When TiPt6Pd (space group P4/mmm, #123) (at p = 10 GPa) is calculated with DFT-HSE06, the computed VBM–CBM gap is 0.0 eV.
When Sc4OSe3 (space group Cmmm, #65) (lattice fixed to that of Sc4CSe3) is calculated with r2SCAN+D3(BJ), the computed VBM–CBM gap is 0.0 eV.
When YLu2F3Br6 (space group C2/m, #12) (uniaxial [001] strain of +1%) is calculated with r2SCAN+SOC, the computed VBM–CBM gap is 4.1 eV.
We ran RS-DDH on LiO (space group P42/mnm, #136) (ε_biax = -3% in the (001) plane) and found that its computed VBM–CBM gap is 7.6 eV. When unstrained LiO (P63/mmc) is measured, the optical gap is 3.0 eV (powder, 295 K, UV/Vis diffuse reflectance).
When VW4 (space group R-3m, #166) is calculated with r2SCAN+SOC, the computed VBM–CBM gap is 0.0 eV.
When MgCN2 (space group R-3m, #166) is calculated with DFT-HSE06, the computed VBM–CBM gap is 5.1 eV.
When ordered Sn0.4Ge0.3Si0.3 (space group Imm2, #44) is calculated with DFT-HSE06 (remark: doubtful), the computed VBM–CBM gap is 0.3 eV.
When InHOSe (space group P21/m, #11) is calculated with DFT-HSE06, the computed VBM–CBM gap is 1.8 eV.
When Lu2In2GaN5 (space group R-3m, #166) is calculated with DD-PBE0+SOC, the computed VBM–CBM gap is 2.0 eV.
When MoPt3 (space group Pmmn, #59) (ε_biax = +1.6% in the (100) plane) is calculated with DFT-r2SCAN, the computed VBM–CBM gap is 0.0 eV.
When Cu2InAuSn2 (space group P-4m2) is calculated with mBEEF, the computed VBM–CBM gap is 0.0 eV.
We ran mTASK on AgCuIn2S4 (space group I-42m, #121) and found that its computed VBM–CBM gap is 1.0 eV.